DFT results

Task: estimate the HSE06 result for GaMn3Hf2 (R-3m, rhombohedral) (+0.5% (0001) biaxial strain).
Answer: cell volume per atom 15 Å3/atom

Task: estimate the HSE03 result for Al2Co7 (P-3m1, trigonal).
Answer: calculated band-gap energy 0.0 eV

Task: estimate the r2SCAN+rVV10 result for YNi2B2C (yttrium nickel borocarbide) (I4/mmm, tetragonal).
Answer: density of electronic states g(E) within roughly 0.2 eV on either side of the Fermi level 0.491 states/eV per atom

Task: estimate the PBEsol+DMFT result for Pt2Nb (Immm, orthorhombic) (+0.8% (001) biaxial strain).
Answer: maximum long-time d-shell magnetic moment in the paramagnetic phase 0.107 μ_B, instantaneous d-shell moment (maximum over sites) 1.722 μ_B and quasiparticle mass enhancement 1/Z 1.065

Q: What does TPSS give for ZnCu2Y2 (Immm, orthorhombic)?
A: The density of electronic states g(E) within roughly 0.2 eV on either side of the Fermi level is 0.842 states/eV per atom.

Task: estimate the r2SCAN-L result for Al2InNAs2 (Cm, monoclinic).
Answer: density of electronic states g(E) within roughly 0.2 eV on either side of the Fermi level 0.053 states/eV per atom

Task: estimate the SG4 result for Sc2H2IBr3 (P3m1, trigonal).
Answer: calculated band-gap energy 2.1 eV

Q: What does PBEsol give for AgYS2 (P3m1, trigonal)?
A: The hole effective mass (harmonic mean over directions) is 0.558 m₀, the GH is 19.17 GPa, the aggregate Young's modulus Y (VRH) is 52.86 GPa, the C11 is 116.8 GPa and the C12 is 53.05 GPa.

Task: estimate the r2SCAN result for HgSrSi (P6_3/mmc, hexagonal) (remark: without LO-TO splitting).
Answer: maximum zone-center phonon frequency (no LO-TO splitting) 262 1/cm

Task: estimate the r2SCAN result for GaO (gallium monoxide) (Immm, orthorhombic).
Answer: cell volume per atom 13 Å3/atom

Task: estimate the PBEsol result for MgCd3S3Se (P3m1, trigonal).
Answer: formation energy per atom -0.8 eV per atom

Q: What does PBEsol give for CsIO3 (cesium iodate) (Pmn2_1, orthorhombic)?
A: The cell volume per atom is 20 Å3/atom.
Experiment gives CsIO3 (R3m) a volume of 20.37 Å³/atom (296 K, diffraction).

Q: What does r2SCAN give for GaHg2CsSe4 (I222, orthorhombic)?
A: The formation energy per atom is -0.7 eV per atom.

Q: What does r2SCAN give for Y6O (P-31m)?
A: The cell volume per atom is 28 Å3/atom.

Task: estimate the SevenNet-0 (machine-learned potential) result for Al5Ti4Ta (P4/mmm, tetragonal).
Answer: C44 45.35 GPa, Poisson's ratio (Hill) 0.400, longitudinal acoustic velocity (polycrystalline average) 5.650 km s⁻¹, isotropic aggregate VS 2.307 km s⁻¹ and Debye temperature derived from elastic moduli 306.3 K

Q: What does HSE06 give for matlockite (PbFCl) (P4/nmm)?
A: The calculated Eg (direct) is 4.571 eV.
In experiments on PbFCl (P4/nmm), the band gap is 5.2 eV (single crystal, reflection spectroscopy).